First-principles data

formula  space group  system  observed  method  remark  result
CuBaAs  No. 194  -  a = 4.372 Å (X-ray diffraction)  DFT-r2SCAN  without dispersion, so weakly bound layers or chains may lie too far apart  unit-cell parameter a 4.336 Å; length of lattice vector c 9.251 Å
Pca2₁ ZrO2  -  (111) growth plane, +3% biaxial strain  -  r2SCAN+rVV10  not checked against measurements  a lattice parameter 5.344 Å; lattice constant b 5.125 Å; unit-cell dimension along the c axis 5.130 Å
Pca2₁ Hf0.5Zr0.5O2  -  film orientation (011), 0% biaxial strain, Hf16Zr16O64 simulation cell, one quasi-random structure  -  DFT-r2SCAN  not checked against measurements  a lattice parameter 5.267 Å; lattice constant b 5.051 Å; unit-cell dimension along the c axis 5.078 Å
planar-constrained layered hexagonal phase of AlN with yttrium occupying entire c-axis columns at a cation fraction of 25%  -  no applied stress or strain, modeled with an Al36Y12N48 cell  -  DFT (LDA)  not checked against measurements  a lattice parameter 3.416 Å; unit-cell dimension along the c axis 4.486 Å
perovskite-phase SrTiO3 with La occupying 1 of the Sr sites and Al occupying 1 of the Ti sites in 4 formula units  -  most stable of the configurations considered, (001) layer under -1% equibiaxial strain, sp. gr. P2, a ≤ b (pseudocubic)  -  DFT-PBEsol  not checked against measurements; for one orientation of the dopants  unit cell parameter a 3.821 Å; lattice parameter b 3.821 Å; length of lattice vector c 3.907 Å; volume per f.u. 57.05 Å^3; mean angle subtended at a shared anion by adjacent octahedral cations 170.8 deg
anatase-type TiO2 with Ti-site co-doping by 2 La and 1 Mo per 8 formula units  -  energetically preferred among sampled configurations, mechanically free, P1 structure, axes a ≤ b of the anatase parent cell  -  r2SCAN+rVV10  not checked against measurements; the anatase cell is probably only metastable; the anatase cell is partly reconstructed  unit cell parameter a 3.793 Å; lattice parameter b 3.911 Å; length of lattice vector c 10.855 Å; volume per f.u. 39.53 Å^3; greatest deviation of any interaxial angle from 90° 10.1 deg
alpha-hafnium metal  -  -  a = 3.195, c = 5.055 Å (hcp)  DFT-r2SCAN  -  unit-cell parameter a 3.199 Å; length of lattice vector c 5.046 Å
B2 rhodium aluminide  -  -  a = 2.986 Å (CsCl type)  DFT-PBEsol  -  unit-cell parameter a 2.9722 Å
wurtzite Zn0.67Mg0.33O doped with Sn (4.17% of cation sites), charge-compensated by cation vacancies (4.17% of cation sites)  -  zero pressure, one Zn28Mg16Sn2O48 SQS  -  DFT (LDA)  not checked against measurements  a lattice parameter 3.256 Å; unit-cell dimension along the c axis 4.956 Å
rutile TiO2 with 3 Ga for Ti and 1 interstitial Ga in 16 formula units  -  lowest arrangement found, stress-free, space group P1, the ideal rutile cell's axes a ≤ b  -  DFT-PBEsol  not checked against measurements; the rutile cell can't hold a distortion that may lower it  unit cell parameter a 4.616 Å; lattice parameter b 4.711 Å; length of lattice vector c 2.934 Å; volume per f.u. 31.89 Å^3; greatest deviation of any interaxial angle from 90° 1.0 deg
In2AuNa  No. 63  axes a < c < b  -  DFT-r2SCAN  -  unit-cell parameter a 4.504 Å; lattice parameter b 10.383 Å; length of lattice vector c 7.923 Å
Sc-doped layered hexagonal GaN (41.7% of cation sites, layers held flat)  -  epitaxially strained to the (0001) plane of the wurtzite phase at +1% biaxial strain, single Ga28Sc20N48 SQS  -  DFT-PBEsol  not checked against measurements  a lattice parameter 3.365 Å; unit-cell dimension along the c axis 4.699 Å
Gd-doped rocksalt Al0.67Sc0.33N with 2.08% of the cation sites substituted  -  zero pressure, one Al31Sc16GdN48 SQS  -  DFT (LDA)  not checked against measurements  a lattice parameter 4.202 Å
Ruddlesden-Popper Sr3Ti2O7  -  (001) film at -0.5% biaxial strain, space group I4/mmm, the ideal Ruddlesden-Popper cell's axes a ≤ b  -  DFT-PBEsol  not checked against measurements  unit cell parameter a 3.867 Å; lattice parameter b 3.867 Å; length of lattice vector c 20.290 Å; volume per f.u. 151.70 Å^3; mean angle subtended at a shared anion by adjacent octahedral cations 178.5 deg
CaCu4In  F-43m  -  -  RPBE  -  unit-cell parameter a 7.3801 Å
(In + Sb)-doped rutile TiO2 (8-f.u. cell, Ti sites substituted with 4 In and 4 Sb)  -  most stable configuration found, fully relaxed, P-421m symmetry, ideal rutile axes, a ≤ b  -  DFT (LDA)  not checked against measurements  unit cell parameter a 4.727 Å; lattice parameter b 4.727 Å; length of lattice vector c 3.219 Å; volume per f.u. 35.96 Å^3
B-doped layered hexagonal GaN (8.33% of cation sites, layers held flat)  -  zero pressure, one Ga44B4N48 SQS  -  r2SCAN+rVV10  not checked against measurements  a lattice parameter 3.209 Å; unit-cell dimension along the c axis 4.932 Å
SnNi2Li  No. 225  -  a = 5.963 Å (diffraction)  DFT-r2SCAN  the lattice has imaginary phonons at 295 K in one or more functionals  unit-cell parameter a 5.9429 Å
perovskite superlattice with SrTiO3 and SrZrO3 layered parallel to the (111) plane  -  2 and 2 cation planes in turn, stress-free, space group Pc, pseudocubic axes a ≤ b ≤ c  -  DFT (LDA)  not checked against measurements  unit cell parameter a 3.950 Å; lattice parameter b 3.963 Å; length of lattice vector c 3.963 Å; volume per f.u. 62.02 Å^3; mean angle subtended at a shared anion by adjacent octahedral cations 160.7 deg; greatest deviation of any interaxial angle from 90° 0.2 deg
polar orthorhombic (Pca21) ZrO2 with N on 1.56% of the anion sites and F on 1.56% of the anion sites  -  no applied stress or strain, modeled with a Zr32O62NF cell  -  r2SCAN+rVV10  not checked against measurements  a lattice parameter 5.271 Å; lattice constant b 5.065 Å; unit-cell dimension along the c axis 5.091 Å
zirconium disilicide (ZrSi2)  No. 63  -  a = 3.706, b = 14.735, c = 3.672 Å (diffraction, on the paper's own axes)  DFT-r2SCAN  -  unit-cell parameter a 3.688 Å; lattice parameter b 14.8653 Å; length of lattice vector c 3.6664 Å
beryllium- and hafnium-codoped wurtzite AlN, with 12.5% and 12.5% of cation sites occupied, respectively  -  zero pressure, one Al36Be6Hf6N48 SQS  -  DFT (LDA)  not checked against measurements  a lattice parameter 3.136 Å; unit-cell dimension along the c axis 4.864 Å
magnesium- and germanium-codoped wurtzite AlN, with 25% and 25% of cation sites occupied, respectively  -  zero pressure, one Al24Mg12Ge12N48 SQS  -  DFT-PBEsol  not checked against measurements  a lattice parameter 3.180 Å; unit-cell dimension along the c axis 5.091 Å
magnesium-doped ZrO2 in the polar Pca2_1 phase, Mg on 6.25% of cation sites with compensating V_O on 3.12% of O sites  -  zero pressure, one Zr30Mg2O62 SQS  -  DFT-PBEsol  not checked against measurements  a lattice parameter 5.228 Å; lattice constant b 5.056 Å; unit-cell dimension along the c axis 5.085 Å